* MnFe2PtNi2 [P4mm, tetragonal], biaxial ε∥ = -1%, (001) plane: PBEsol (remark: doubtful) strain normal to the (001) plane 0.990 %
* Fe5Co2Pt [R3m, rhombohedral], same cell size and shape as Fe5Co2Ni: HISS computed band gap 0.00 eV
* ordered Sr0.5Ca0.5O [P-3m1, trigonal], P-3m1 ordering, 12% unlike pairs: rigid-ion Morse (force field) energy relative to the P-3m1 order with 25% unlike pairs -0.056 meV/atom
* TaTiCo2 [P4/mmm, tetragonal], -1.5% uniaxial deformation along [001]: HLE17 density of states within about 0.2 eV of the Fermi level 1.435 states/eV per atom, mean Fermi velocity 2.985 10⁵ m/s
* Ba3W2O9 [R-3m, rhombohedral]: r2SCAN bulk modulus 111 GPa
* Cs2CaPbBr6 [Fm-3m]: HSE06 computed band gap 4.65 eV
* K2CdGe [Cmcm, orthorhombic]: r2SCAN (remark: doubtful: the gap is so narrow that the bands may be inverted) hole mass (harmonic mean over directions) 0.748 m_e
* famatinite-type In0.75Ga0.25As, +3% uniaxial deformation along [001]: LDA energy relative to the unstrained cell 4.084 meV/atom, uniaxial stress, positive in tension 1.810 GPa
* SiO2 (silicon(IV) oxide) [P6322, hexagonal], ε = -2.4% along [11-20], all other strain components zero: PBEsol median energy of the optical transitions 12.82 eV
* Be2Zn5S7 [R3m, rhombohedral]: r2SCAN density 3.726 g/cm³, mean distance to the nearest neighbour 2.240 Å, lattice constant a 3.704 Å, lattice constant c 64.06 Å, mean distance from the Be site to its 4 nearest neighbours 2.200 Å
* Pd9Ni2Te [P4/mmm]: HSE06 net moment 0.42 μB per atom
* Cd2SnGeAs4 [I-42m, tetragonal], +1.5% shear deformation between [110] and [001]: r2SCAN density of states within about 0.2 eV of the Fermi level 0.069 states/eV per atom, energy relative to the unstrained cell 0.664 meV/atom, shear stress 0.525 GPa
* CrMn2Pt [Fm-3m, cubic]: PET-OMat-S (machine-learned potential) (remark: without LO-TO splitting) top optical phonon 202 cm⁻¹
* WMo2ReS8, ultrathin sheet, +2% uniaxial strain along the shortest lattice vector, other dimensions fixed: GFN1-xTB (tight binding) computed band gap 0.00 eV
* PdAu2Sn4 [R-3m, rhombohedral]: N12 density of states within about 0.2 eV of the Fermi level 0.419 states/eV per atom
* Ti5Mo4Al [P4/mmm]: optB86b-vdW density of states within about 0.2 eV of the Fermi level 1.373 states/eV per atom
* Ag2ZnSiTe4 [I-4, tetragonal]: PBEsol elastic Debye temperature 192.3 K
* KFeSe2 [C2/c], +1.5% biaxial strain in the (001) plane: r2SCAN volume 28.7 Å³ per atom
* W [Im-3m]: PBEsol density of states within about 0.2 eV of the Fermi level 0.460 states/eV per atom, mean Fermi velocity 8.081 10⁵ m/s
* Ni2W2Si3Ge [P4mm]: PBEsol (remark: without LO-TO splitting) top optical phonon 332 cm⁻¹
* Lu3PBi2 [P-3m1], -0.75% biaxial strain in the (0001) plane: r2SCAN volume 26.4 Å³ per atom
* ordered Sn0.5Ge0.5Se2 [P-42c, tetragonal]: PBEsol energy of formation -0.24 eV per atom
* Co3Pt5 [P4/mmm, tetragonal]: PBEsol+SOC computed band gap 0.00 eV
* β-lutetium disilicate: PBEsol volume 12.5 Å³ per atom [experiment: volume = 12.51 Å³/atom (293 K, diffraction)]